When Hf2Pd2Ni2ZnGa (P-4m2, tetragonal) (superlattice with a 1 + 1 repeat) is calculated with r²SCAN (remark: doubtful: the k-mesh, or the interpolation on it, may be too coarse), the lattice constant a is 4.395 Å and the lattice constant c is 6.172 Å.
We ran GGA-PBEsol on Cu2AlFeS4 (I-4) and found that its lattice constant a is 5.225 Å, its lattice constant c is 10.44 Å, its density is 3.941 g/cm³, its mean distance to the nearest neighbour is 2.256 Å and its mean distance from Cu to its 4 nearest neighbours is 2.264 Å.
When copper indium bromide (CuInBr4) (I-4, tetragonal) is calculated with HSE, the lattice constant a is 6.165 Å, the lattice constant c is 11.10 Å, the density is 3.920 g/cm³, the mean distance to the nearest neighbour is 2.489 Å and the mean distance from In to its 4 nearest neighbours is 2.533 Å.
When a sheet of boron monoselenide (bilayer, one layer rotated by 180°, Se at the hollow site) is calculated with HSE06+D3, the lattice constant a is 3.219 Å, the mean distance to the nearest neighbour is 1.894 Å, the height between the outermost atoms is 10.94 Å and the spacing of the two layers' centres is 7.379 Å.
When cesium gold telluride (CsAuTe) (Cmcm, orthorhombic) is calculated with HSE, the lattice constant a is 7.740 Å, the lattice constant b is 8.946 Å, the lattice constant c is 7.768 Å, the density is 5.649 g/cm³, the mean distance to the nearest neighbour is 2.970 Å and the mean distance from Te to its 2 nearest neighbours is 2.594 Å.
We ran r²SCAN+D3(BJ) on a sheet of InSb2Te4 (parallel bilayer, Te-on-Te stacking) and found that its lattice constant a is 4.285 Å, its mean distance to the nearest neighbour is 3.026 Å, its height between the outermost atoms is 25.87 Å and its spacing of the two layers' centres is 14.87 Å.
When intermetallic Zr4FeCo (I422, tetragonal) is calculated with r²SCAN, the lattice constant a is 6.257 Å, the lattice constant c is 5.671 Å, the density is 7.175 g/cm³, the mean distance to the nearest neighbour is 2.702 Å and the mean distance from Fe to its 10 nearest neighbours is 2.729 Å.
In the lab, Ti2Cu3 (I4/mmm) shows a = 3.13, c = 13.95 Å. When intermetallic Ti2Cu3 (I4/mmm, tetragonal) is calculated with GGA-PBEsol, the lattice constant a is 3.087 Å, the lattice constant c is 14.03 Å, the density is 7.114 g/cm³, the mean distance to the nearest neighbour is 2.572 Å and the mean distance from Cu to its 14 nearest neighbours is 2.759 Å.
In the lab, UOTe (P4/nmm) shows a = 4.012, c = 7.501 Å (diffraction) and a density of 10.55 g/cm³ (tetragonal). When uranium oxytelluride (P4/nmm, tetragonal) is calculated with GGA-PBEsol, the lattice constant a is 3.936 Å, the lattice constant c is 7.383 Å, the density is 11.08 g/cm³, the mean distance to the nearest neighbour is 2.598 Å and the mean distance from O to its 4 nearest neighbours is 2.309 Å.
When a sheet of SnAt2 (two monolayers in the same orientation, astatine above tin) is calculated with r²SCAN+rVV10, the lattice constant a is 4.533 Å, the mean distance to the nearest neighbour is 3.263 Å, the height between the outermost atoms is 11.18 Å and the spacing of the two layers' centres is 7.287 Å.
When Sc2AgMg (Cmcm) is calculated with r²SCAN, the lattice constant a is 6.969 Å, the lattice constant b is 10.04 Å, the lattice constant c is 4.882 Å, the density is 4.317 g/cm³, the mean distance to the nearest neighbour is 2.940 Å and the mean distance from Mg to its 14 nearest neighbours is 3.218 Å.
When intermetallic Ca4CdSn2 (R-3m, rhombohedral) is calculated with r²SCAN, the lattice constant a is 5.386 Å, the lattice constant c is 26.30 Å, the density is 3.846 g/cm³, the mean distance to the nearest neighbour is 3.271 Å and the mean distance from Sn to its 8 nearest neighbours is 3.295 Å.
We ran r²SCAN on intermetallic CrNi3 (P4/mmm, tetragonal) and found that its lattice constant a is 2.427 Å, its lattice constant c is 7.162 Å, its density is 8.980 g/cm³, its mean distance to the nearest neighbour is 2.427 Å and its mean distance from Cr to its 12 nearest neighbours is 2.462 Å.
Experimentally, RbCuC2 (P4/mmm) has a = 4.461, c = 4.918 Å (diffraction). When RbCuC2 (P4/mmm) is calculated with HSE, the lattice constant a is 4.573 Å, the lattice constant c is 4.961 Å, the density is 2.769 g/cm³, the mean distance to the nearest neighbour is 1.909 Å and the mean distance from Rb to its 8 nearest neighbours is 3.293 Å.
As measured, ZrSiO4 (I41/a) has a = 4.73, c = 10.48 Å (scheelite type) and a density of 5.16 g/cm³ (reidite, scheelite type). We ran r²SCAN on reidite (zirconium orthosilicate) and found that its lattice constant a is 4.742 Å, its lattice constant c is 10.53 Å, its density is 5.143 g/cm³, its mean distance to the nearest neighbour is 1.734 Å and its mean distance from Zr to its 8 nearest neighbours is 2.211 Å.
We ran r²SCAN on intermetallic Ta3Au (P4/mmm, tetragonal) and found that its lattice constant a is 3.375 Å, its lattice constant c is 6.248 Å, its density is 17.26 g/cm³, its mean distance to the nearest neighbour is 2.838 Å and its mean distance from Au to its 14 nearest neighbours is 3.057 Å.